First-principles data

| compound | symmetry | measured | theory | remark | result |
|---|---|---|---|---|---|
| Ba2 Br1 Cu1 O2 | #166 | - | HSE06 | - | highest Γ-point phonon frequency without LO–TO splitting (HSE06) 634 1/cm; absolute Raman efficiency of the dominant line above 50 cm⁻¹ at the HSE06 level 167.8 10⁻⁹ per cm and steradian; total Raman dS/dΩ (HSE06, non-LO modes with ω > 50 cm⁻¹) 175.3 10⁻⁹ per cm and steradian; strongest-peak-to-total Raman area ratio A_peak/A_total (HSE06) 96 %; position of the strongest Raman peak (HSE06) 243 1/cm |
| cubic perovskite AgMgF3 | Pm-3m | - | HSE06 | - | highest Γ-point phonon frequency without LO–TO splitting (HSE06) 500 1/cm; band strength A of the most intense infrared absorption with the HSE06 hybrid functional 501 km/mol per formula unit; HSE06 total integrated infrared absorption intensity per unit volume 19.48 km/mol per Å³; relative contribution of the most intense peak to the total infrared intensity at the HSE06 level 42 % |
| copper cadmium aluminum sulfide (CuCd2AlS4) | #8 | - | HSE06 | - | highest Γ-point phonon frequency without LO–TO splitting (HSE06) 455 1/cm; band strength A of the most intense infrared absorption with the HSE06 hybrid functional 468 km/mol per formula unit; HSE06 total integrated infrared absorption intensity per unit volume 12.61 km/mol per Å³; relative contribution of the most intense peak to the total infrared intensity at the HSE06 level 20 % |
| Ag3CuS2 | I41/a | - | HSE06 | - | highest Γ-point phonon frequency without LO–TO splitting (HSE06) 384 1/cm; Raman scattering efficiency of the strongest peak in the 150–450 cm⁻¹ range (HSE06) 533.3 10⁻⁹ per cm and steradian; total Raman scattering efficiency in the 150–450 cm⁻¹ range (HSE06, LO modes excluded) 1959.3 10⁻⁹ per cm and steradian; area of the most intense Raman band in the 150–450 cm⁻¹ range as a percentage of the full-spectrum area (HSE06) 15 % |
| Ge1 O4 Sn1 | #82 | - | HSE06 | - | highest Γ-point phonon frequency without LO–TO splitting (HSE06) 918 1/cm; band strength A of the most intense infrared absorption with the HSE06 hybrid functional 1594 km/mol per formula unit; HSE06 total integrated infrared absorption intensity per unit volume 30.27 km/mol per Å³; relative contribution of the most intense peak to the total infrared intensity at the HSE06 level 45 %; ν (strongest IR line, HSE06) 837 1/cm |
| H3 K1 Si1 | #62 | - | HSE06+D3 | - | highest Γ-point phonon frequency without LO–TO splitting (HSE06) 2015 1/cm; relative contribution of the most intense peak to the total infrared intensity at the HSE06 level 37 %; band strength A of the most intense infrared absorption with the HSE06 hybrid functional 1606 km/mol per formula unit; HSE06 total integrated infrared absorption intensity per unit volume 59.48 km/mol per Å³; ν (strongest IR line, HSE06) 1885 1/cm |
| pyrochlore Mn2Sc2O7 | - | - | HSE06 | - | highest Γ-point phonon frequency without LO–TO splitting (HSE06) 810 1/cm; absolute Raman efficiency of the dominant line above 50 cm⁻¹ at the HSE06 level 691.1 10⁻⁹ per cm and steradian; total Raman dS/dΩ (HSE06, non-LO modes with ω > 50 cm⁻¹) 1431.1 10⁻⁹ per cm and steradian; strongest-peak-to-total Raman area ratio A_peak/A_total (HSE06) 48 %; position of the strongest Raman peak (HSE06) 537 1/cm |
| bismuth nickel oxide (Bi2NiO6) | #136 | - | HSE06 | - | highest Γ-point phonon frequency without LO–TO splitting (HSE06) 702 1/cm; band strength A of the most intense infrared absorption with the HSE06 hybrid functional 1992 km/mol per formula unit; HSE06 total integrated infrared absorption intensity per unit volume 58.53 km/mol per Å³; relative contribution of the most intense peak to the total infrared intensity at the HSE06 level 30 % |
| LiGeI3 | Cmc21 | - | HSE06+D3 | - | highest Γ-point phonon frequency without LO–TO splitting (HSE06) 260 1/cm; relative contribution of the most intense peak to the total infrared intensity at the HSE06 level 17 %; band strength A of the most intense infrared absorption with the HSE06 hybrid functional 237 km/mol per formula unit; HSE06 total integrated infrared absorption intensity per unit volume 8.76 km/mol per Å³ |
| Cd2OSe | I-42d | - | HSE06 | - | highest Γ-point phonon frequency without LO–TO splitting (HSE06) 422 1/cm; band strength A of the most intense infrared absorption with the HSE06 hybrid functional 948 km/mol per formula unit; HSE06 total integrated infrared absorption intensity per unit volume 21.89 km/mol per Å³; relative contribution of the most intense peak to the total infrared intensity at the HSE06 level 50 %; ν (strongest IR line, HSE06) 367 1/cm |
| Fe1 O10 P2 Ti2 | #14 | - | HSE06 | - | highest Γ-point phonon frequency without LO–TO splitting (HSE06) 1164 1/cm; absolute Raman efficiency of the dominant line above 50 cm⁻¹ at the HSE06 level 874.9 10⁻⁹ per cm and steradian; total Raman dS/dΩ (HSE06, non-LO modes with ω > 50 cm⁻¹) 1837.2 10⁻⁹ per cm and steradian; strongest-peak-to-total Raman area ratio A_peak/A_total (HSE06) 48 %; position of the strongest Raman peak (HSE06) 721 1/cm |
| CuAu-I GaAlAs2 | - | - | HSE06 | - | highest Γ-point phonon frequency without LO–TO splitting (HSE06) 377 1/cm; band strength A of the most intense infrared absorption with the HSE06 hybrid functional 496 km/mol per formula unit; HSE06 total integrated infrared absorption intensity per unit volume 11.50 km/mol per Å³; relative contribution of the most intense peak to the total infrared intensity at the HSE06 level 47 %; ν (strongest IR line, HSE06) 357 1/cm |
| Cl1 H1 Mg1 O1 | #186 | - | HSE06+D3 | - | highest Γ-point phonon frequency without LO–TO splitting (HSE06) 3788 1/cm; relative contribution of the most intense peak to the total infrared intensity at the HSE06 level 29 %; band strength A of the most intense infrared absorption with the HSE06 hybrid functional 515 km/mol per formula unit; HSE06 total integrated infrared absorption intensity per unit volume 35.61 km/mol per Å³ |
| monoclinic perovskite BiScO3 | - | - | HSE06 | - | highest Γ-point phonon frequency without LO–TO splitting (HSE06) 667 1/cm; band strength A of the most intense infrared absorption with the HSE06 hybrid functional 740 km/mol per formula unit; HSE06 total integrated infrared absorption intensity per unit volume 76.86 km/mol per Å³; relative contribution of the most intense peak to the total infrared intensity at the HSE06 level 14 % |
| Gd2ZrO5 | Cmcm | - | HSE06 | - | highest Γ-point phonon frequency without LO–TO splitting (HSE06) 697 1/cm; band strength A of the most intense infrared absorption with the HSE06 hybrid functional 2122 km/mol per formula unit; HSE06 total integrated infrared absorption intensity per unit volume 60.87 km/mol per Å³; relative contribution of the most intense peak to the total infrared intensity at the HSE06 level 27 %; ν (strongest IR line, HSE06) 362 1/cm |
| nickel hafnium fluoride (NiHfF6) | #148 | - | HSE06 | relaxed again into space group Fm-3m, with a volume 14% larger than its try's | highest Γ-point phonon frequency without LO–TO splitting (HSE06) 676 1/cm; absolute Raman efficiency of the dominant line above 50 cm⁻¹ at the HSE06 level 9.8 10⁻⁹ per cm and steradian; total Raman dS/dΩ (HSE06, non-LO modes with ω > 50 cm⁻¹) 18.4 10⁻⁹ per cm and steradian; strongest-peak-to-total Raman area ratio A_peak/A_total (HSE06) 53 % |
| Ag2 Ba1 Ge1 S4 | #121 | - | HSE06 | - | highest Γ-point phonon frequency without LO–TO splitting (HSE06) 398 1/cm; band strength A of the most intense infrared absorption with the HSE06 hybrid functional 640 km/mol per formula unit; HSE06 total integrated infrared absorption intensity per unit volume 10.95 km/mol per Å³; relative contribution of the most intense peak to the total infrared intensity at the HSE06 level 31 %; ν (strongest IR line, HSE06) 398 1/cm |
| indium titanium fluoride (In2TiF6) | #164 | - | HSE06+D3 | - | highest Γ-point phonon frequency without LO–TO splitting (HSE06) 596 1/cm |
| delafossite CuGaO2 | - | highest zone-centre phonon 729 cm⁻¹ (rhombohedral delafossite, Raman spectroscopy) | HSE06 | - | highest Γ-point phonon frequency without LO–TO splitting (HSE06) 729 1/cm; band strength A of the most intense infrared absorption with the HSE06 hybrid functional 1386 km/mol per formula unit; HSE06 total integrated infrared absorption intensity per unit volume 47.57 km/mol per Å³; relative contribution of the most intense peak to the total infrared intensity at the HSE06 level 66 %; ν (strongest IR line, HSE06) 379 1/cm |
| barium bismuth oxide (BaBi2O4) | #12 | - | HSE06+D3 | - | highest Γ-point phonon frequency without LO–TO splitting (HSE06) 685 1/cm; absolute Raman efficiency of the dominant line above 50 cm⁻¹ at the HSE06 level 492.3 10⁻⁹ per cm and steradian; strongest-peak-to-total Raman area ratio A_peak/A_total (HSE06) 29 %; total Raman dS/dΩ (HSE06, non-LO modes with ω > 50 cm⁻¹) 1718.0 10⁻⁹ per cm and steradian |
| Cu2 Mg1 O8 P2 | #1 | - | HSE06 | - | highest Γ-point phonon frequency without LO–TO splitting (HSE06) 1144 1/cm; band strength A of the most intense infrared absorption with the HSE06 hybrid functional 1416 km/mol per formula unit; HSE06 total integrated infrared absorption intensity per unit volume 58.87 km/mol per Å³; relative contribution of the most intense peak to the total infrared intensity at the HSE06 level 17 %; ν (strongest IR line, HSE06) 1011 1/cm |
| rock salt SrTe | #225 | - | HSE06 | - | highest Γ-point phonon frequency without LO–TO splitting (HSE06) 115 1/cm; band strength A of the most intense infrared absorption with the HSE06 hybrid functional 315 km/mol per formula unit; HSE06 total integrated infrared absorption intensity per unit volume 4.19 km/mol per Å³; relative contribution of the most intense peak to the total infrared intensity at the HSE06 level 100 %; ν (strongest IR line, HSE06) 115 1/cm |
| lithium iron oxide (Li6Fe2O7) | #2 | - | HSE06 | - | highest Γ-point phonon frequency without LO–TO splitting (HSE06) 728 1/cm; absolute Raman efficiency of the dominant line above 50 cm⁻¹ at the HSE06 level 502.0 10⁻⁹ per cm and steradian; total Raman dS/dΩ (HSE06, non-LO modes with ω > 50 cm⁻¹) 2321.3 10⁻⁹ per cm and steradian; strongest-peak-to-total Raman area ratio A_peak/A_total (HSE06) 22 % |
| double perovskite Sr2LuBiO6 | - | - | HSE06 | - | highest Γ-point phonon frequency without LO–TO splitting (HSE06) 690 1/cm; band strength A of the most intense infrared absorption with the HSE06 hybrid functional 1064 km/mol per formula unit; HSE06 total integrated infrared absorption intensity per unit volume 52.57 km/mol per Å³; relative contribution of the most intense peak to the total infrared intensity at the HSE06 level 14 %; ν (strongest IR line, HSE06) 266 1/cm |